When MoFeSn (F-43m) is calculated with hybrid DFT (HSE06), the theoretical E_gap is 0.57 eV. When Mo6Tc3Tl (P4/nmm, #129) is calculated with r²SCAN+rVV10, the theoretical E_gap is 0.00 eV. We ran an optimally tuned hybrid with spin-orbit coupling on AcWN3 (P41) and found that its theoretical E_gap is 1.37 eV. We ran hybrid DFT (HSE06) on AgCdBr3 (R-3) and found that its theoretical E_gap is 3.24 eV. When Ti2ON2 (P1, #1) is calculated with r²SCAN+rVV10, the theoretical E_gap is 1.32 eV. We ran hybrid DFT (HSE06) on Na12CaO7 (R-3, #148) and found that its theoretical E_gap is 3.06 eV. When Ba2MgS3 (Pnma, #62) is calculated with r²SCAN+rVV10, the theoretical E_gap is 2.64 eV. We ran r²SCAN+rVV10 on PbIn4Te3 (I4/mcm, #140) and found that its theoretical E_gap is 0.00 eV. We ran DFT (r2SCAN) on Li2CrThN4 (I-42m, #121) (nonmagnetic calculation) and found that its theoretical E_gap is 0.98 eV. We ran hybrid DFT (HSE06) on ZrW2O8 (zirconium tungstate) (P-1, #2) and found that its theoretical E_gap is 2.97 eV. Experiment gives ZrW2O8 (P213) a band gap of 4.0 eV. When antiperovskite Sr3GeO (Pnma, #62) is calculated with hybrid DFT (HSE06), the theoretical E_gap is 0.75 eV. When CaSnN2 (I-42d, #122) is calculated with hybrid DFT (HSE06), the theoretical E_gap is 2.31 eV. As measured, CaSnN2 (R-3m) has a band gap of 2.3 eV (UV-vis diffuse reflectance). We ran r²SCAN+rVV10 on Na2Ba4O5 (P-1) and found that its theoretical E_gap is 3.15 eV. We ran hybrid DFT (HSE06) on Cs2Rb3Na2Ag8V5O20 (I222, #23) and found that its theoretical E_gap is 3.06 eV. When Pa2O3(OH)4·5H2O (C2) is calculated with hybrid DFT (HSE06), the theoretical E_gap is 5.28 eV. We ran r²SCAN+rVV10 on Hg5Cd12GeSe6S12 (P1) and found that its theoretical E_gap is 1.15 eV. We ran hybrid DFT (HSE06) on SrAl2S4 (strontium thioaluminate) (C2/c, #15) and found that its theoretical E_gap is 4.32 eV. We ran hybrid DFT (HSE06) on In4ZrS8 (R3m, #160) and found that its theoretical E_gap is 1.96 eV. When ZnIn30MoO32 (P4mm) is calculated with hybrid DFT (HSE06), the theoretical E_gap is 1.07 eV. When Ti8O15 (C2/m) is calculated with DFT (PBEsol), the theoretical E_gap is 0.00 eV. We ran DFT (r2SCAN) on C14 TaCr2 and found that its theoretical E_gap is 0.00 eV. We ran hybrid DFT (HSE06) on In4Se3S3 (I-4m2, #119) and found that its theoretical E_gap is 1.61 eV. We ran r²SCAN+rVV10 on KBa12Ir4 (Im-3, #204) and found that its theoretical E_gap is 0.00 eV. When ScNbGa (P4/nmm, #129) is calculated with hybrid DFT (HSE06), the theoretical E_gap is 0.00 eV. We ran hybrid DFT (HSE06) on RaAg2SiS4 (Ama2, #40) and found that its theoretical E_gap is 2.45 eV. When aragonite-type neodymium orthoborate is calculated with hybrid DFT (HSE06) (remark: 4f levels left out), the theoretical E_gap is 6.39 eV. We ran hybrid DFT (HSE06) on Ba5Bi2Te2 (R-3m, #166) and found that its theoretical E_gap is 1.61 eV. We ran r²SCAN+rVV10 on SO2F2 (sulfuryl fluoride) (Fmm2, #42) and found that its theoretical E_gap is 6.82 eV. When Th2V2O9 (Cmce, #64) is calculated with r²SCAN+U, the theoretical E_gap is 3.62 eV. When CuAlTe2 (copper aluminum ditelluride) (P-4m2, #115) is calculated with hybrid DFT (HSE06), the theoretical E_gap is 1.64 eV. In experiments on CuAlTe2 (I-42d), the band gap is 2.06 eV (approximate). When Ca2ZnSn2O7 (Cmc2_1, #36) is calculated with r²SCAN+rVV10, the theoretical E_gap is 2.77 eV. When Zn19S18 (P-4m2, #115) is calculated with hybrid DFT (HSE06), the theoretical E_gap is 2.61 eV.